Computed values

Formula; Symmetry; System; Method; Remark; Result; expt.
cubic NbMo15; #221; neutral Nb_Mo defect (site 4 of 4), calculated in a cell of 32 atoms; r2SCAN; -; "average outward displacement of the defect's nearest neighbors 0.021 angstrom; maximum displacement of a host atom from its unrelaxed position 0.024 angstrom"; -
(100)-oriented tetragonal La2ReO5 surface; #87; thickness t = 8.9 Å; optPBE-vdW; -; electron affinity (EA) 2.37 eV; -
cubic NiPd7Cu4Sn4; #215; -; r2SCAN; -; "crystal density 10.49 g cm⁻³; mean NN distance 2.670 angstrom; a 6.237 angstrom; mean interatomic distance between nickel and its 8 nearest neighbouring atoms 2.640 angstrom; mean interatomic distance between palladium and its 8 nearest neighbouring atoms 2.710 angstrom"; -
hexagonal MgAlB4; #191; In_Mg defect, substitution level 1/4; r2SCAN+D3(BJ); doubtful: it includes the strain energy of another functional's geometry; energy of substitution 2.62 eV; -
Cd5S2Se3; C2; (100) surface, 18.9 Å film; HSE06; -; electron affinity (EA) 4.82 eV; -
tetragonal Ag6InSb; #123; -; LDA; -; D(E) averaged from about 0.4 eV below to about 0.4 eV above EF 0.279 states/eV per atom; -
LaTiNi2Ge2; P-3m1; (11-20) surface, 6.1 Å film; PBEsol; -; specific surface energy 1.80 J m-2; -
(010)-oriented orthorhombic Rb2AgNbS4 surface; #70; thickness t = 13.5 Å; r2SCAN; -; specific surface energy 0.23 J m-2; -
trigonal Ba5Sr2Au2; #164; -; MACE-MPA-0 (machine-learned potential); -; minimum optical phonon frequency ω_min at the Γ point (imaginary modes negative) 13.52 cm⁻¹; -
(010)-oriented monoclinic Zn2SiF8 surface; #12; thickness t = 9.7 Å; r2SCAN+D3(BJ); -; specific surface energy 0.69 J m-2; -
cubic ZrCu4Al; #216; Sn_Al defect, substitution level 1/4; PET-OMAD-S (machine-learned potential); -; energy of substitution 0.57 eV; -
K2VBr6; -; (111) film, about 12 Å thick (on the ordered crystal's own axes); LDA; -; net magnetization 0.11 μB/atom; -
tetragonal Pt5Au4; #139; neutral V_Au defect, calculated in a cell of 27 atoms; r2SCAN; -; "average outward displacement of the defect's nearest neighbors -0.060 angstrom; maximum displacement of a host atom from its unrelaxed position 0.102 angstrom"; -
CdHg2Zn2S5; R3m; -; PBEsol+D3(BJ); doubtful: it includes the strain energy of another functional's geometry; E_f -0.52 eV/atom; -
orthorhombic Ba2SrMgSi2; #26; -; r2SCAN; -; cell volume per atom 31.9 Å3/atom; -
(010)-oriented orthorhombic magnesium orthosilicate surface; #70; thickness t = 7.0 Å; HSE06; -; calculated direct gap Eg,dir 5.059 eV; bulk Mg2SiO4 (Pnma): optical gap 8.4 eV (optical absorption and reflectivity)